DFT results

Task: estimate the PBEsol result for yttrium oxytungstate (Y$_{2}$WO$_{6}$) in Ccce, No. 68.
Answer: formation energy from the elements -3.10 eV/atom
Experiment gives Y2WO6 (P2/c) a formation enthalpy of -2929 kJ/mol.

Task: estimate the PBE0@PBE result for boron arsenide (BAs) in P6$_{3}$mc, No. 186 (lattice parameters set to BP values).
Answer: calculated lowest direct bandgap 4.202 eV
Experiment gives unstrained BAs (zinc blende, F-43m) a smallest direct gap of 4.12 eV (300 K, spectroscopic ellipsometry).

Q: What does WC give for Mg$_{3}$Na$_{2}$P$_{2}$S in P4/mmm, No. 123?
A: The average volume per atom is 18.9 Å3/atom.

Task: estimate the SCAN result for Ta6AgAl in Pm-3 (+1.5% biaxial strain in the (001) plane, other dimensions held).
Answer: mean density of states in a window of roughly ±0.2 eV centred on E$_{F}$ 1.302 states/eV per atom